α-Fe(111) surface, thickness t = 8.9 Å
functional: AM05
electron work function: 3.55 eV
expt.: work function 4.81 eV (bcc, single crystal, (111) face, photoemission)

CuO (copper oxide), (101) surface slab, ~8 Å thick
functional: DFT-PBEsol
electron work function: 5.44 eV

Co3Ru intermetallic (space group P63/mmc), (0001) slab, thickness t = 4.0 Å
functional: DFT-PBEsol
electron work function: 5.12 eV

Bi-I(11-20) surface, thickness t = 13.8 Å
functional: PBE+D4
electron work function: 3.93 eV
expt.: Bi (R-3m): work function 4.22 eV (relatively uncertain value, photoemission)

half-Heusler AuScSn(110) surface (space group F-43m), thickness t = 6.8 Å
functional: vdW-DF-C09
electron work function: 4.16 eV

La3In intermetallic, (111) surface slab, ~9 Å thick, outermost In replaced by Sn
functional: DFT-PBE
electron work function: 3.00 eV

body-centered cubic K(111) surface, thickness t = 12.1 Å
functional: DFT (r2SCAN)
electron work function: 2.23 eV
expt.: K (Im-3m): work function 2.2 eV (photoelectric)

ZrC (zirconium carbide), (001) surface slab, ~9 Å thick, outermost Zr replaced by Ta
functional: DFT-PBEsol
remark: doubtful
electron work function: 4.09 eV

AuIn4 (space group Ccce), (001) surface, 6.4 Å film
functional: PBE+D3(BJ)
electron work function: 3.96 eV

NbSe2 (niobium selenide) (space group P63/mmc), nanosheet, 3 layers thick
functional: DFT (LDA)
electron work function: 5.87 eV
expt.: NbSe2 (P63/mmc): work function 5.9 eV

NbP (niobium phosphide) (space group I41md), (110) slab, thickness t = 7.0 Å
functional: DFT-PBEsol
electron work function: 3.99 eV

Pt3Zn, (111) film, about 9 Å thick, with Ga for the outermost Zn
functional: revPBE
electron work function: 4.93 eV

AgAl intermetallic (space group P-6m2), (11-20) slab, thickness t = 8.8 Å
functional: DFT-PBE
electron work function: 4.08 eV

HfTaN2 (hafnium tantalum nitride) (space group P-6m2), (11-20) slab, thickness t = 7.6 Å
functional: DFT-PBE
electron work function: 4.10 eV

hexagonal close-packed La(10-10) surface, thickness t = 6.3 Å
functional: revPBE+D3(BJ)
electron work function: 2.91 eV
expt.: La (phase not stated): work function 3.3 eV (thermionic)

MgAg2 (space group Immm), (001) surface, 17.7 Å film
functional: DFT (LDA)
electron work function: 4.52 eV

Mg3Li2Au (space group P-3m1), (10-10) surface, 16.1 Å film
functional: DFT-PBE
electron work function: 2.66 eV

Hf2TaC3 (hafnium tantalum carbide) (space group I4/mmm), (001) slab, thickness t = 13.7 Å
functional: DFT-PBEsol
electron work function: 3.44 eV

GeNi2Si(100) surface (space group Pmn21), thickness t = 8.4 Å
functional: DFT-PBEsol
electron work function: 4.76 eV

AsBiNi2(11-20) surface (space group P-6m2), thickness t = 3.8 Å
functional: DFT-PBEsol
electron work function: 4.13 eV

AsPRu2(010) surface (space group Pmc21), thickness t = 13.0 Å
functional: DFT-PBE
electron work function: 4.16 eV

KNi2Se2 (potassium nickel selenide) (space group I4/mmm), (100) slab, thickness t = 5.8 Å
functional: DFT (r2SCAN)
electron work function: 3.82 eV

CoNi2Si6 (space group I4/mmm), (100) surface, 7.6 Å film
functional: DFT-PBEsol
electron work function: 5.02 eV

Sc2Ni2Sn (space group P4/mbm), (100) surface, 3.5 Å film
functional: DFT (r2SCAN)
electron work function: 3.23 eV

Ta2O5 (tantalum oxide), (010) surface slab, ~13 Å thick, outermost O replaced by Se
functional: DFT-PBEsol
electron work function: 4.39 eV

SrAl2Si2 (strontium aluminum silicide) (space group P-3m1), (10-11) slab, thickness t = 6.5 Å
functional: DFT-PBEsol
electron work function: 3.59 eV

hcp Sc(10-10) surface, thickness t = 14.4 Å
functional: DFT-PBE
electron work function: 3.53 eV
expt.: Sc (hcp, P63/mmc): work function 3.5 eV

Ta2NbN3 (tantalum niobium nitride) (space group P-62m), (10-10) slab, thickness t = 18.0 Å
functional: optB88-vdW
electron work function: 4.64 eV

HfTa2C3 (space group I4/mmm), (001) surface, 13.5 Å film
functional: rev-vdW-DF2
electron work function: 3.93 eV

HfZrZn2 (space group P4mm), (110) surface, 6.5 Å film
functional: DFT-PBE
electron work function: 3.78 eV

TiAl intermetallic, (110) surface slab, t_film ≈ 8 Å, surface ∥ parent {100}_cubic
functional: DFT (r2SCAN)
electron work function: 4.11 eV

Cu(311) surface, thickness t = 9.7 Å
functional: PW91
electron work function: 4.29 eV
expt.: work function 4.42 eV ((311) face)